CuCd(SeO3)2 (P21/c) was studied in revPBE+D3, where its lattice constant a equals 7.597 Å, its lattice constant b equals 10.450 Å, its lattice constant c equals 7.234 Å and its cell angle β equals 94.06 degrees.

Within r²SCAN, MoI$_2$ (Cmce, no. 64) is found to have a lattice constant a of 16.677 Å. Experiment gives it a = 15.803, b = 12.562, c = 12.562 Å (diffraction, on the paper's own axes).